{"compound": "Ru3Al5", "space_group": "P2/m", "method": "PET-MAD-S 1.6 (machine-learned potential)", "minimum optical phonon frequency ω_min at the Γ point (imaginary modes negative) [cm^-1]": 90.60}
{"compound": "CrC4", "space_group": "P4/mnc", "method": "DFT-HSE06", "remark": "doubtful", "density of states N(E) averaged over approximately EF ± 0.4 eV [states/eV per atom]": 0.212, "spin polarisation in the vicinity of the Fermi level [%]": 37.49, "maximum zone-centre vibrational frequency of the computational cell [cm^-1]": 1292, "maximum atom-resolved spin moment [μB]": 3.095}
{"compound": "CaSn2N2", "space_group": "R-3m", "method": "SevenNet-l3i5+D3(BJ) (machine-learned potential)", "remark": "doubtful: it relaxed to a cell whose proportions differ from the given one's by over 8%", "B0 [GPa]": 90}
{"compound": "Li2CaLa3Co3Cu3", "space_group": "C2", "method": "DFT (LDA)", "density of states N(E) averaged over approximately EF ± 0.4 eV [states/eV per atom]": 0.668}
{"compound": "Ti3Mo3Sb2", "space_group": "R32", "method": "HISS", "theoretical Eg [eV]": 0.0}
{"compound": "CoNi3", "space_group": "I4/mmm", "method": "DFT-HSE06", "remark": "doubtful: the cell isn't fully relaxed", "minimum optical phonon frequency ω_min at the Γ point (imaginary modes negative) [cm^-1]": -121.9}
{"compound": "V2CuS4", "space_group": "Imm2", "system": "20 GPa", "method": "MACE-MPA-0 (machine-learned potential)", "volume [A^3/atom]": 14}
{"compound": "thortveitite (scandium disilicate)", "system": "uniaxial strain ε = +1% along [001]", "method": "rigid-ion Morse (force field)", "E_strain [meV per atom]": 0.712, "σ (uniaxial, tension positive) [GPa]": 1.948}
{"compound": "Na3LiH4Se4", "space_group": "P1", "method": "PBEsol+D3", "hole conductivity effective mass (directional harmonic mean) [m₀]": 1.046}
{"compound": "PdNiAgIn2", "space_group": "P3m1", "system": "at 4 GPa", "method": "DFT-r2SCAN", "a-axis lattice constant [Å]": 4.320, "cell length c [Å]": 5.408, "density [g/cm3]": 9.547, "average nearest-neighbor distance ⟨dNN⟩ [Å]": 2.623, "shortest Ag nearest-neighbour distance [Å]": 2.701, "longest Ag bond length in the first coordination shell [Å]": 2.962}
{"compound": "NaGaO2 (sodium gallate)", "space_group": "I-42d", "method": "PET-OMat-S (machine-learned potential)", "volume [A^3/atom]": 14, "experimental value": "NaGaO2 (Pna21): volume 13.12 Å³/atom (diffraction)"}
{"compound": "Co3NiFe4", "space_group": "Im-3m", "method": "DFT-HSE06", "density of states N(E) averaged over approximately EF ± 0.2 eV [states/eV per atom]": 0.260, "spin polarisation in the vicinity of the Fermi level [%]": -31.02, "maximum atom-resolved spin moment [μB]": 3.484}
{"compound": "Cu3TaSe4", "space_group": "P-43m", "method": "DFT-HSE06", "theoretical smallest direct gap [eV]": 1.770}
{"compound": "LaScGa2", "space_group": "P4/mmm", "system": "-0.5% uniaxial strain along [001]", "method": "r²SCAN+SOC", "density of states N(E) averaged over approximately EF ± 0.2 eV [states/eV per atom]": 0.562, "average electron speed at the Fermi level [10⁵ m/s]": 4.098, "E_strain [meV per atom]": 0.185, "σ (uniaxial, tension positive) [GPa]": -0.453}
{"compound": "rock-salt ZrN", "space_group": "Fm-3m", "system": "-1.2% uniaxial strain along [001]", "method": "DFT-HSE06", "density of states N(E) averaged over approximately EF ± 0.2 eV [states/eV per atom]": 0.274, "average electron speed at the Fermi level [10⁵ m/s]": 12.08, "E_strain [meV per atom]": 3.279, "σ (uniaxial, tension positive) [GPa]": -7.350}
{"compound": "paramontroseite vanadium dioxide", "space_group": "Pnma", "system": "(010)-plane biaxial strain: +1.2%", "method": "DFT-r2SCAN", "density of states N(E) averaged over approximately EF ± 0.4 eV [states/eV per atom]": 0.419, "spin polarisation in the vicinity of the Fermi level [%]": 99.95, "maximum atom-resolved spin moment [μB]": 0.930, "E_strain [meV per atom]": 1.731, "⟨σ∥⟩ (tension positive) [GPa]": 2.184}
{"compound": "BaHgAsH", "space_group": "P4/nmm", "method": "DFT-HSE06", "remark": "doubtful: it relaxed to a cell whose proportions differ from the given one's by over 8%", "minimum optical phonon frequency ω_min at the Γ point (imaginary modes negative) [cm^-1]": -34.83}
{"compound": "GeIn2Te4", "space_group": "R3m", "method": "rVV10", "remark": "without LO-TO splitting", "highest phonon wavenumber at q = 0 (without LO–TO splitting) [cm^-1]": 175}
{"compound": "Al3P2As", "space_group": "I-4m2", "system": "(001)-plane biaxial strain: +2%", "method": "GFN1-xTB (tight binding)", "volume [A^3/atom]": 22}
{"compound": "Sc3Br2ClI6", "space_group": "Cm", "method": "vdW-DF3-opt2", "volume [A^3/atom]": 41}
{"compound": "Li2SnGeSe3S", "space_group": "Cm", "method": "DFT-HSE06", "theoretical Eg [eV]": 2.2}
{"compound": "In2Al2PSb2As", "space_group": "Pmm2", "method": "r²SCAN+D4", "hole conductivity effective mass (directional harmonic mean) [m₀]": 0.154, "ΔH_mix relative to In2Al2PAs3 (Pmm2) and In2Al2PSb3 (Pmm2) [meV per atom]": 27.09}
{"compound": "HfZrCuZn", "space_group": "P4mm", "system": "using the HfZrPdZn cell parameters", "method": "DFT-HSE06", "density of states N(E) averaged over approximately EF ± 0.2 eV [states/eV per atom]": 0.812, "average electron speed at the Fermi level [10⁵ m/s]": 2.785}
{"compound": "PtNi2Si4", "space_group": "R-3m", "method": "DFT-PBEsol", "density of states N(E) averaged over approximately EF ± 0.2 eV [states/eV per atom]": 0.272, "isotropic shear modulus μ (Hill approximation) [GPa]": 68.98, "Young's modulus E in the Hill approximation [GPa]": 183.7, "elastic stiffness constant C11 [GPa]": 256.4, "elastic stiffness constant C12 [GPa]": 178.1, "elastic stiffness constant C13 [GPa]": 93.64}
{"compound": "MgCuO2", "space_group": "Cmme", "method": "DFT-HSE06", "theoretical Eg [eV]": 0.0}
{"compound": "CaGaH5", "space_group": "P21", "system": "(001)-plane biaxial strain: +3%", "method": "DFT-r2SCAN", "remark": "doubtful", "average nearest-neighbor distance ⟨dNN⟩ [Å]": 1.809, "shortest H nearest-neighbour distance [Å]": 1.562}
{"compound": "NaLiPbGeS4", "space_group": "I-4", "method": "DFT-r2SCAN", "remark": "doubtful: the cell and its end members may not have kept one structure", "ΔH_mix relative to Li2PbGeS4 (I-42m) and Na2PbGeS4 (I-42m) [meV per atom]": -0.666}
{"compound": "Na2CdSe2", "space_group": "P3m1", "method": "DFT-PBEsol", "hole conductivity effective mass (directional harmonic mean) [m₀]": 0.243, "isotropic shear modulus μ (Hill approximation) [GPa]": 14.27, "Young's modulus E in the Hill approximation [GPa]": 36.84, "elastic stiffness constant C11 [GPa]": 58.10, "elastic stiffness constant C12 [GPa]": 29.47}
{"compound": "NaFeI4", "space_group": "I-4", "method": "MACE-MPA-0 (machine-learned potential)", "remark": "not the ground state; doubtful: it relaxed to a cell whose proportions differ from the given one's by over 8%; without LO-TO splitting", "highest phonon wavenumber at q = 0 (without LO–TO splitting) [cm^-1]": 212}
{"compound": "InVO4 (indium vanadate)", "space_group": "I41/a", "method": "CAM-B3LYP", "volume [A^3/atom]": 11, "experimental value": "InVO4 (Cmcm): volume 13.53 Å³/atom (diffraction)"}
{"compound": "Au3BiTe4", "space_group": "C2/m", "method": "TM", "density of states N(E) averaged over approximately EF ± 0.2 eV [states/eV per atom]": 0.326}
{"compound": "Cd5S3SeTe", "space_group": "R3m", "method": "Stillinger-Weber (force field)", "elastic stiffness constant C44 [GPa]": 30.35, "Poisson's ratio (Hill)": 0.255, "polycrystalline longitudinal elastic wave velocity vl [km s⁻¹]": 4.307, "vt (polycrystal) [km s⁻¹]": 2.470, "ΘD (elastic) [K]": 272.1}